Computed values

SnOS (P2_13)
functional: rev-vdW-DF2
remark: doubtful: the gap is so narrow that the bands may be crossed or inverted
calculated band-gap energy: 0.04 eV

Fe3Zn6Al4 (P6_3/mmc)
functional: PBE
cell parameter a: 7.305 angstrom
unit-cell parameter c: 8.077 angstrom

In2PAs (P3m1), +3% biaxial strain in the (0001) plane, other dimensions held
functional: PET-OMat-S+D3(BJ) (machine-learned potential)
remark: without LO-TO splitting
highest optical phonon frequency at Γ: 300 cm⁻¹

ordered PbS0.5Te0.5 (C2)
functional: PBEsol
ΔE relative to the C2/m configuration: 2.820 meV/atom

PtCoGe2 (Pmc2_1)
functional: PBE
cell volume per atom: 15.0 A^3/atom

SnPbZrNbO6 (Imm2), uniaxial strain ε = +3% along [100]
functional: r2SCAN
cell parameter a: 5.964 angstrom
lattice parameter b: 5.714 angstrom
unit-cell parameter c: 8.346 angstrom
crystallographic density Dx: 7.076 g/cm³
average nearest-neighbor distance: 2.081 angstrom
minimum first-shell distance around Sn: 2.383 angstrom

ordered ZnSi0.5Ge0.5N2 (Pc), +1% isotropic strain within the (001) plane
functional: MACE-MPA-0 (machine-learned potential)
E_strained − E_unstrained: 2.411 meV/atom
mean in-plane stress (negative in compression): 3.423 GPa

NaScPd6O8 (Pm-3)
functional: PBE
cell volume per atom: 12.1 A^3/atom

Mg4ZnCdO6 (Pm), +0.5% biaxial strain in the (001) plane
functional: r2SCAN
distance from magnesium to the furthest atom in its first coordination sphere: 2.180 angstrom
εzz (z normal to the (001) plane): -0.263 %

TaNbW2 (P2/m), +2% biaxial strain in the (001) plane, other dimensions held
functional: PBEsol
average nearest-neighbor distance: 2.777 angstrom
minimum first-shell distance around W: 2.772 angstrom
distance from tungsten to the furthest atom in its first coordination sphere: 2.842 angstrom

ordered Ti0.5Zr0.5O2 (P2_1/m)
functional: PBE
cell volume per atom: 11.1 A^3/atom

Sb2O3 (Fdd2), using the Au2O3 cell parameters
functional: PBEsol
calculated minimum direct band gap: 0.579 eV
expt.: unstrained Sb2O3 (orthorhombic, Pccn): optical gap = 3.3 eV

BiS2 (C2/m), -2% isotropic strain within the (001) plane
functional: PBE+D3(BJ)
E_strained − E_unstrained: 7.552 meV/atom
mean in-plane stress (negative in compression): -2.579 GPa

cubic ZrO2
functional: PBE
calculated minimum direct band gap: 3.778 eV
expt.: ZrO2 (monoclinic, P21/c): smallest direct gap = 5.3 eV (electron energy loss spectroscopy)

Mg3ZnSe4 (Cmmm)
functional: LDA+U
remark: doubtful
orientationally averaged effective hole mass (harmonic average): 0.555 m0

ordered SnSe0.5Te1.5 (Pm)
functional: PW91
E_f: -0.18 eV/atom

TlHg3 (Pm-3m)
functional: r2SCAN
average nearest-neighbor distance: 3.389 angstrom
cell parameter a: 4.793 angstrom
average distance from the Tl site to its 12 nearest neighbors: 3.389 angstrom
expt.: a = 4.624 Å (diffraction)

PdSi (P2_13)
functional: PBE
crystallographic density Dx: 7.677 g/cm³
average nearest-neighbor distance: 2.579 angstrom
cell parameter a: 4.882 angstrom
average distance from the Pd site to its 7 nearest neighbors: 2.611 angstrom
expt.: PdSi (Pnma): density = 7.69 g/cm³

Al2NAs (Pm)
functional: PBEsol
cell volume per atom: 15.8 A^3/atom

CoAg3Cu2 (P4mm), at 3 GPa
functional: LDA
DOS within ~0.2 eV of EF: 0.805 states/eV per atom
spin polarisation in the vicinity of the Fermi level: -62.90 %
largest atomic spin magnetic moment: 1.518 Bohr magnetons

TaNbCN (Pm), uniaxial strain ε = +3% along [100]
functional: WC
DOS within ~0.2 eV of EF: 0.554 states/eV per atom

Ga (Cmce), +3.6% biaxial strain in the (100) plane, other dimensions held
functional: SevenNet-l3i5 (machine-learned potential)
lowest zone-center optical phonon frequency (negative if imaginary): 44.89 cm⁻¹

Ti (Fm-3m)
functional: LDA
DOS within ~0.2 eV of EF: 1.585 states/eV per atom
avg. Fermi velocity vF: 3.774 10⁵ m/s
Hill shear modulus: 36.09 GPa
E_VRH: 98.53 GPa
C11: 146.0 GPa
C12: 109.9 GPa
expt.: Ti (P63/mmc): Young's modulus = 107 GPa (in tension); Ti (hexagonal, P63/mmc): shear modulus = 44 GPa

CdSiAs2 (I-42d), using the ZnSiAs2 cell parameters
functional: GLLB-SC
calculated band-gap energy: 2.12 eV
expt.: unstrained CdSiAs2 (I-42d): band gap = 1.6 eV